Computed values

compound, space group, functional, result, experiment
orthorhombic BiBaO2Cl, Cmcm, r²SCAN, mass per unit volume 6.220 g/cc; nearest-neighbor distance averaged over all atoms 2.508 angstrom; a-axis length 5.919 angstrom; lattice parameter b 13.07 angstrom; unit cell dimension c 5.712 angstrom; mean bond length between the Ba site and its 4 nearest neighbours 2.660 angstrom, "a = 5.88, b = 12.945, c = 5.677 Å (single crystal, single-crystal X-ray diffraction, on the paper's own axes)"
monoclinic SnMoS2Te2, C2, HSE06, mass per unit volume 3.580 g/cc; nearest-neighbor distance averaged over all atoms 2.378 angstrom; a-axis length 8.939 angstrom; lattice parameter b 10.64 angstrom; unit cell dimension c 6.646 angstrom; cell angle beta (conventional cell) 128.4 degrees, -
trigonal lithium hexafluorostannate, P-31m, r²SCAN, mass per unit volume 4.281 g/cc; nearest-neighbor distance averaged over all atoms 1.985 angstrom; a-axis length 4.924 angstrom; unit cell dimension c 4.554 angstrom; mean bond length between the Li site and its 6 nearest neighbours 2.002 angstrom, "a = 4.95, c = 4.56 Å (α, Li2ZrF6 type, low-temperature phase)"
Zr2CuB2, Cmmm, r²SCAN, mass per unit volume 6.731 g/cc; nearest-neighbor distance averaged over all atoms 2.221 angstrom; a-axis length 3.162 angstrom; lattice parameter b 11.89 angstrom; unit cell dimension c 3.513 angstrom; mean bond length between the Zr site and its 6 nearest neighbours 2.527 angstrom, -
cubic Al8Au3Ni, Pm-3m, r²SCAN, mass per unit volume 6.921 g/cc; nearest-neighbor distance averaged over all atoms 2.478 angstrom; a-axis length 5.922 angstrom; mean bond length between the Au site and its 8 nearest neighbours 2.610 angstrom, -
CuPdAg4, C2/m, r²SCAN, mass per unit volume 10.45 g/cc; nearest-neighbor distance averaged over all atoms 2.796 angstrom; a-axis length 4.885 angstrom; lattice parameter b 8.527 angstrom; unit cell dimension c 4.856 angstrom; cell angle beta (conventional cell) 109.1 degrees, -
rhombohedral ordered Sc0.5Ga0.125Al0.375N, R3m, r²SCAN, mass per unit volume 4.611 g/cc; nearest-neighbor distance averaged over all atoms 2.141 angstrom; a-axis length 3.042 angstrom; unit cell dimension c 59.66 angstrom; mean bond length between the Ga site and its 6 nearest neighbours 2.144 angstrom, -
monoclinic Al2PdCuSc2, C2/m, r²SCAN, mass per unit volume 5.221 g/cc; nearest-neighbor distance averaged over all atoms 2.711 angstrom; a-axis length 8.859 angstrom; lattice parameter b 5.252 angstrom; unit cell dimension c 5.286 angstrom; cell angle beta (conventional cell) 125.7 degrees, -
rhombohedral ZnCd3BeTe5, R3m, r²SCAN, mass per unit volume 5.564 g/cc; nearest-neighbor distance averaged over all atoms 2.665 angstrom; a-axis length 4.439 angstrom; unit cell dimension c 55.08 angstrom; mean bond length between the Be site and its 4 nearest neighbours 2.597 angstrom, -
tetragonal oxygen difluoride, I41/amd, HSE06+D3, mass per unit volume 1.730 g/cc, -
BeCdZn2S4, Amm2, r²SCAN, mass per unit volume 4.023 g/cc; nearest-neighbor distance averaged over all atoms 2.253 angstrom; a-axis length 3.798 angstrom; lattice parameter b 7.688 angstrom; unit cell dimension c 10.76 angstrom; mean bond length between the Be site and its 4 nearest neighbours 2.214 angstrom, -
SrLaCu, Cmcm, r²SCAN, mass per unit volume 4.583 g/cc; nearest-neighbor distance averaged over all atoms 3.098 angstrom; a-axis length 4.001 angstrom; lattice parameter b 23.65 angstrom; unit cell dimension c 4.442 angstrom; average Sr-site bond length (first coordination sphere) 3.613 angstrom, -
tetragonal AgNa2AsO4, I-4, r²SCAN, mass per unit volume 4.358 g/cc; nearest-neighbor distance averaged over all atoms 1.956 angstrom; a-axis length 5.955 angstrom; unit cell dimension c 6.290 angstrom; average O-site bond length (first coordination sphere) 1.699 angstrom, -
triclinic BiAu6In3Sb2, P1, r²SCAN, mass per unit volume 12.21 g/cc; nearest-neighbor distance averaged over all atoms 2.835 angstrom; a-axis length 5.717 angstrom; lattice parameter b 6.855 angstrom; unit cell dimension c 7.304 angstrom; average distance from Sb to its 6 nearest neighbors 2.879 angstrom, -
trigonal ordered Ga2.5Al0.5NP2, P3m1, r²SCAN, mass per unit volume 4.240 g/cc; nearest-neighbor distance averaged over all atoms 2.164 angstrom; a-axis length 3.649 angstrom; unit cell dimension c 17.92 angstrom; mean bond length between the P site and its 4 nearest neighbours 2.303 angstrom, -
monoclinic Pt3PdSr4As4, C2, r²SCAN, mass per unit volume 7.991 g/cc; nearest-neighbor distance averaged over all atoms 2.747 angstrom; a-axis length 6.102 angstrom; lattice parameter b 14.98 angstrom; unit cell dimension c 6.101 angstrom; cell angle beta (conventional cell) 90.56 degrees, -